Benchmark for (NH3OH)C3H2O2N9 (P1)

Volume
- calculated, rVV10: 9.327 Å³/atom
- calculated, r2SCAN+D3(BJ): 9.218 Å³/atom
- calculated, HSE06+D3(BJ): 9.489 Å³/atom
- calculated, r2SCAN+rVV10: 9.08 Å³/atom
- expt.: 9.53 Å³/atom (296 K, diffraction)